DFT results

DFT-PBEsol predicts that CGa2S (P3m1) has a hole eff. mass (directional harmonic avg.) of 0.290 m₀.

DFT-r2SCAN gives CCaFKO3 (P-6m2) (-1% biaxial strain in the (0001) plane) (remark: doubtful) a hole eff. mass (directional harmonic avg.) of 1.460 m₀.

DFT-PBE gives sodium lanthanum zirconium oxide (NaLaZr2O6) (P4/mmm) (on the lattice of NaLaTi2O6) (remark: doubtful) a hole eff. mass (directional harmonic avg.) of 0.751 m₀.

When unstrained Cu2S (γ) is measured, the hole mass is 3 m_e (optical). DFT-PBEsol gives tetragonal Cu2S (-0.5% uniaxial strain along [110]) (remark: doubtful) a hole eff. mass (directional harmonic avg.) of 0.952 m₀.

DFT (LDA) gives copper lead oxide (Cu2PbO2) (C2/c) (remark: doubtful) a hole eff. mass (directional harmonic avg.) of 1.435 m₀.

DFT-PBEsol predicts that ReO3-type AlF3 (-3% biaxial strain in the (001) plane, other dimensions held) (remark: doubtful) has a hole eff. mass (directional harmonic avg.) of 2.470 m₀.

DFT-PBE predicts that ordered YTa0.5Nb0.5O4 (C222) (+2.4% uniaxial strain along [001], other dimensions held) (remark: doubtful) has a hole eff. mass (directional harmonic avg.) of 2.921 m₀.

GFN1-xTB (tight binding) predicts that AlB7N8 (Imm2) (at 4 GPa) (remark: doubtful: the gap is so narrow that the bands may be inverted) has a hole eff. mass (directional harmonic avg.) of 1.506 m₀.

GLLB-SC predicts that an atomically thin sheet of zinc bismuth telluride (ZnBi2Te4) (+2.4% biaxial strain in its plane) (remark: doubtful) has a hole eff. mass (directional harmonic avg.) of 0.497 m₀.

DFT (LDA) predicts that strontium lead zirconium oxide (SrPbZr2O6) (Pmm2) (+1.6% biaxial strain in the (010) plane, other dimensions held) (remark: doubtful) has a hole eff. mass (directional harmonic avg.) of 1.849 m₀.

revPBE+D3 gives ordered GaSe0.5S0.5 (P63mc) (+1.5% biaxial strain in the (0001) plane, other dimensions held) a hole eff. mass (directional harmonic avg.) of 0.315 m₀, a total energy per atom referenced to zero strain of 3.779 meV/atom and a mean in-plane stress (negative in compression) of 1.799 GPa.

Experiment gives Bi2O2Se (I4/mmm) a hole mass of 2.41 m_e (single crystal, longitudinal, ARPES). r²SCAN+D3(BJ) gives Bi2O2Se (I4/mmm) a hole eff. mass (directional harmonic avg.) of 0.524 m₀.